Simulation summary

We ran r²SCAN on Ti3SnB4 (Pmmm) (no spin) and found that its cell volume per atom is 12.2 Å³/atom.

We ran r²SCAN on cubic rubidium hexaiodopalladate(IV) and found that its cell volume per atom is 40.4 Å³/atom. As measured, it has a volume of 38.87 Å³/atom (diffraction).

We ran HSE on Ag2MgF4 (Cmmm) and found that its cell volume per atom is 16.4 Å³/atom.

We ran GGA-PBE on ZrTi2Nb (Pmmn) and found that its cell volume per atom is 18.9 Å³/atom.

We ran r²SCAN on half-Heusler UNiSn and found that its cell volume per atom is 21.9 Å³/atom. Experiment gives it a volume of 21.74 Å³/atom (diffraction).

When CaPm4S4 (P3m1) is calculated with r2SCAN+rVV10, the cell volume per atom is 25.1 Å³/atom.

When Cs2GeI2Br4 (C2/m) is calculated with HSEsol, the cell volume per atom is 37.6 Å³/atom.

When Th3NbSn2Ge3 (P63/mcm) is calculated with r²SCAN, the cell volume per atom is 24.4 Å³/atom.

When Li4CrO5 (F-43m) is calculated with r2SCAN+U, the cell volume per atom is 12.9 Å³/atom.

We ran r2SCAN+rVV10 on Li4CuO2F3 (C2/m) and found that its cell volume per atom is 8.4 Å³/atom.

When Ta3Co2Si3 (Cmcm) is calculated with GGA-PBE, the cell volume per atom is 13.9 Å³/atom.

When Cs2GaSnBr6 (R3m) is calculated with r2SCAN+rVV10, the cell volume per atom is 35.4 Å³/atom.